Simulation summary

Formula, Space group, lab value, Functional, Remark, Volume [Å³/atom]
AlSc3Se4Te2, "C2, monoclinic", -, HSE06 hybrid DFT, -, 26
LaSc4Ni5, P4/mmm, -, r2SCAN meta-GGA, -, 17
LiVSe2, R3m, -, DFT (PBEsol), -, 16
Ru4CoNi2, Fmm2, -, DFT (PBEsol), -, 12
Ni-Al compound NiAl2, "I4/mmm, tetragonal", -, DFT (PBEsol), -, 15
Ca2Au3InAl4, P-4m2, -, DFT (PBEsol), -, 20
Ti2Co3Ge, P63/mmc, -, DFT (PBEsol), -, 12
rock-salt uranium antimonide, -, volume 29.66 Å³/atom (diffraction), PET-OMat-S (machine-learned potential), -, 30
lead manganese chloride PbMn2Cl6, "P-31m, trigonal", -, r2SCAN meta-GGA, -, 26
iron cobalt boride Fe11CoB4, "Pm, monoclinic", -, DFT (PBEsol), -, 9
In3AlN3As, "Pm, monoclinic", -, rev-vdW-DF2, -, 17
Pb7MgSe7S, "Cm, monoclinic", -, DFT (PBEsol), -, 27
Ga3AlIn3P2As5, "Cm, monoclinic", -, HSE06 hybrid DFT, -, 24
ordered Zn2PBr0.5Cl0.5, "I-4, tetragonal", -, r2SCAN meta-GGA, -, 23
Li-Y compound LiY, "Cmmm, orthorhombic", -, HSE06 hybrid DFT, -, 26
niobium palladium platinum germanide Nb2PdPtGe2, "Pmc2_1, orthorhombic", -, DFT-LDA, -, 16
Zr6C3N, "C2, monoclinic", -, PET-OMat-S (machine-learned potential), -, 15
Sr-Pt-Au-Al compound Sr2PtAuAl12, "I4/mmm, tetragonal", -, PET-MAD-S 1.6 (machine-learned potential), -, 20
bismuthinite (bismuth(III) sulfide), -, volume 25.35 Å³/atom (diffraction), r2SCAN+D3(BJ), -, 25
ordered Ga0.75Al0.25Sb0.75As0.25, "Amm2, orthorhombic", -, DFT (PBEsol), -, 27
SrCaSe4, P4/nbm, -, mBEEF, -, 27
Ca6Si2NF, "Fm-3m, cubic", -, r2SCAN+SOC, -, 22
CaPb3Cu4As4F4, I4mm, -, HSE06 hybrid DFT, -, 18
yttrium manganese nickel germanide YMnNiGe2, "I-4m2, tetragonal", -, SevenNet-0 (machine-learned potential), -, 17
CdAg2GeTe4, "I-4, tetragonal", -, r2SCAN meta-GGA, -, 32
barium hafnium ruthenium oxide Ba4HfRu3O12, "R-3m, rhombohedral", -, DFT (PBEsol), -, 14
VO2, I4/m, VO2 (P21/c): volume 9.79 Å³/atom (diffraction), SevenNet-0 (machine-learned potential), doubtful: it relaxed to a cell whose proportions differ from the given one's by over 8%, 13
potassium sodium iridium bromide K2NaIrBr6, "C2/m, monoclinic", -, PET-MAD-S 1.6 (machine-learned potential), -, 32
tantalum tungsten silicide TaWSi, "P-62m, hexagonal", -, DFT (PBEsol), -, 15
GeTe (germanium telluride), "P2_1, monoclinic", GeTe (Fm-3m): volume 27.16 Å³/atom (diffraction), rVV10, -, 32
Ti6Ga2N, P4/mmm, -, DFT (PBEsol), -, 14
Ti-Al compound Ti4Al5, "I4/mmm, tetragonal", -, EAM (force field), -, 17